DFT results

cubic dirubidium telluride by DFT (LDA) → electron effective mass 0.28 m_e
zinc-blende ZnS (No. 216), +2% strain along [110], no Poisson relaxation by DFT (PBEsol) → electron effective mass 0.17 m_e; vs lab value: unstrained ZnS (F-43m): electron mass = 0.2 m_e (infrared cyclotron resonance in pulsed fields)